| Formula | Symmetry | System | Theory | Remark | Highest optical phonon frequency at Γ [cm⁻¹] | experimental value |
|---|---|---|---|---|---|---|
| ReO3-type ScF3 | - | - | DFT (PBE) | without LO-TO splitting | 432 | highest zone-centre phonon 520 cm⁻¹ (powder, infrared absorption band) |
| wurtzite SiGe | P63mc, #186 | - | DFT (PBEsol) | without LO-TO splitting | 404 | Si0.5Ge0.5 (diamond-type random alloy, Fd-3m): highest zone-centre phonon 490 cm⁻¹ (film, 300 K, Raman scattering) |
| SbI3 | - | isolated sheet, strained +0.8% along both in-plane axes | DFT-LDA | without LO-TO splitting | 189 | - |
| rock-salt InN | Fm-3m | +0.75% biaxial strain in the (001) plane | RPBE | without LO-TO splitting | 263 | InN (F-43m): highest zone-centre phonon 457 cm⁻¹ (film, Raman scattering) |
| HfNbO4 | P-4m2 | - | MACE-MPA-0 (machine-learned potential) | without LO-TO splitting | 603 | - |
| PdNiSi2 | Pmn21, #31 | - | DFT (PBE) | without LO-TO splitting | 417 | - |
| ScCu2GaO4 | P-3m1 | -1.5% biaxial strain in the (0001) plane | r2SCAN meta-GGA | without LO-TO splitting | 758 | - |
| Pb2Sn4SSe5 | Cm, #8 | - | MACE-MPA-0 (machine-learned potential) | without LO-TO splitting | 184 | - |
| LaTi2SbO6 | Cm, #8 | - | SevenNet-l3i5 (machine-learned potential) | without LO-TO splitting | 567 | - |
| rock-salt SnTe | Fm-3m | +0.75% biaxial strain in the (0001) plane | DFT (PBEsol) | without LO-TO splitting | 35 | unstrained SnTe (rock salt, Fm-3m): zone-centre TO phonon 3.2 meV, or 25.8 cm⁻¹ (4 K) |
| LiNbO3-type ZnTiO3 | R3c, #161 | - | DFT (PBEsol) | without LO-TO splitting | 765 | - |
| BiSbO4 | Cmmm, #65 | at a pressure of 4 GPa | DFT (PBEsol) | without LO-TO splitting | 714 | BiSbO4 (C2/c) at ambient pressure: highest zone-centre phonon 783 cm⁻¹ (powder, Raman) |
| Ga3AlP4 | Pmm2, #25 | shear strain of +2.25% between the [100] and [010] directions | DFT (PBEsol) | without LO-TO splitting | 442 | - |
| rhombohedral Sb | R-3m | +1% uniaxial strain along [11-20] | PET-MAD-S 1.6 (machine-learned potential) | without LO-TO splitting | 159 | unstrained Sb (rhombohedral beta-phase (grey arsenic type), R-3m): highest zone-centre phonon 149.2 cm⁻¹ (Raman spectroscopy) |
| YAlO3 | R-3c, #167 | +1.5% axial strain in the [0001] direction | DFT (PBEsol) | without LO-TO splitting | 754 | - |
| RhCuAl2 | P4/mmm | - | PET-OMat-S (machine-learned potential) | without LO-TO splitting | 345 | - |